DFT results

Compound, Symmetry, Case, measured, Method, Remark, Result
zinc blende BeS, -, -, -, PBEsol, -, volume 14.2 Å³ per atom
rock-salt AgF, Fm-3m, -, volume = 14.89 Å³/atom (diffraction), PBE+D3, -, volume 15.3 Å³ per atom
SrIn2As2, P63/mmc, -, "a = 4.222, c = 18.11 Å (hexagonal EuIn2P2 type, single crystal, 200 K, single-crystal X-ray diffraction)", LDA, -, lattice constant a 4.184 Å; lattice constant c 17.740 Å
RuIn3, P42/mnm, -, "Debye temperature = 258 K (single crystal, calorimetric, specific heat)", HSE06, -, Debye temperature 309 K
NaLuS2, R-3m, on the r2SCAN structure, -, HISS, -, calculated least direct gap 4.85 eV
HfGeO4, I41/a, -, -, PBE, -, isotropic shear modulus 89.2 GPa; isotropic Young's modulus 234 GPa; isotropic Poisson's ratio 0.314; elastic constant C11 398 GPa; elastic constant C12 163 GPa; elastic constant C13 127 GPa
beta-FeSO4, -, -, "a = 8.704, b = 6.801, c = 4.787 Å (293 K, diffraction, on the paper's own axes)", LDA, -, lattice constant a 8.750 Å; lattice constant b 6.287 Å; lattice constant c 4.775 Å
monoclinic CaSi2O5, -, -, -, HSE06, -, calculated band gap 6.94 eV
D024 TiPd3, -, -, "formation enthalpy = -260 kJ/mol, or -0.6737 eV/atom (powder, direct synthesis calorimetry)", PBE+D3, -, formation energy -0.67 eV per atom
tetragonal CsPb2Br5, I4/mcm, -, "a = 8.493, c = 15.179 Å (layered tetragonal, single crystal, 300 K, single-crystal XRD)", r2SCAN, -, lattice constant a 8.527 Å; lattice constant c 15.536 Å
ZnTe, -, -, "refractive index = 2.719 (cubic, at 2000 nm)", HSE06, "of the electrons alone, at long wavelengths", refractive index 2.71; birefringence 0.000
SrBi2O6, P-31m, -, -, BEEF-vdW, -, formation energy -1.39 eV per atom
CsAg5Te3, P42/mnm, -, -, r2SCAN+rVV10, -, cohesive energy 3.03 eV per atom
rock salt CaSe, Fm-3m, -, "highest zone-centre phonon = 168 cm⁻¹ (single crystal, infrared reflection)", PBE+D3, without LO-TO splitting, highest zone-center phonon 186 cm⁻¹
FeB-type YNi, Pnma, -, volume = 20.34 Å³/atom (diffraction), PBE+D3, -, volume 19.5 Å³ per atom
C14 YOs2, P63/mmc, -, -, revPBE, -, volume 18.3 Å³ per atom
Ca2N, R-3m, -, "bulk modulus = 48.9 GPa (powder, synchrotron XRD in a diamond anvil cell without pressure medium)", r2SCANh, -, bulk modulus 37 GPa
NbS2Cl2, C2/m, cell and ions relaxed in r2SCAN+rVV10, "band gap = 1.89 eV (single crystal, 298 K, indirect, optical absorption)", G0W0 from r2SCAN, -, calculated band gap 2.83 eV
α-Al2O3, R-3c, -, formation enthalpy = -1675.7 kJ/mol (α), BLYP, -, formation energy -3.17 eV per atom
B1 KI, -, -, static permittivity = 5.1 (cubic), HSE06, -, static dielectric constant 5.5
beta-pyrochlore RbOs2O6, -, -, "volume = 14.34 Å³/atom (2 K, diffraction)", r2SCANh, -, volume 14.2 Å³ per atom
awaruite (FeNi3), -, -, -, RPBE, -, bulk modulus 177 GPa
BaAg2SnS4, I222, -, "a = 6.885, b = 7.122, c = 8.136 Å (single crystal, single-crystal X-ray diffraction, on the paper's own axes)", r2SCAN+D3, -, lattice constant a 6.851 Å; lattice constant b 7.137 Å; lattice constant c 8.087 Å
rhombohedral Cs4PbBr6, -, -, -, revPBE+D3, -, formation energy -1.62 eV per atom
green phase BaHo2CuO5, -, -, volume = 13.67 Å³/atom (diffraction), BLYP, -, volume 14.4 Å³ per atom
Li2Pd3B, P4332, -, Debye temperature = 228 K (from the heat capacity), rev-vdW-DF2, -, longitudinal speed of sound 4.75 km/s; transverse speed of sound 2.07 km/s; Debye temperature 292 K
BaCrO4, Pnma, -, band gap = 2.6 eV, r2SCANh, -, calculated band gap 4.17 eV
C15 ZrMo2, -, -, volume = 17.92 Å³/atom (diffraction), "PET-OMATPES (a learned potential that was trained on r2SCAN), at its own relaxed structure and not DFT's", -, volume 18.3 Å³ per atom
Ba4Ru3O10, Cmce, -, "a = 5.782, b = 13.279, c = 13.088 Å (300 K, neutron powder diffraction, on the paper's own axes)", r2SCAN0, -, lattice constant a 5.782 Å; lattice constant b 13.178 Å; lattice constant c 13.161 Å
kesterite-type Cu2ZnGeS4, -, -, "band gap = 1.85 eV (kesterite, direct)", HSE06+D3, -, calculated least direct gap 2.16 eV
AgTaO3, R3c, -, -, BLYP, -, calculated least direct gap 2.36 eV
galenobismutite (PbBi2S4), -, -, -, PBEsol, -, elastic constant C33 87.8 GPa; elastic constant C44 38.6 GPa; elastic constant C66 26.3 GPa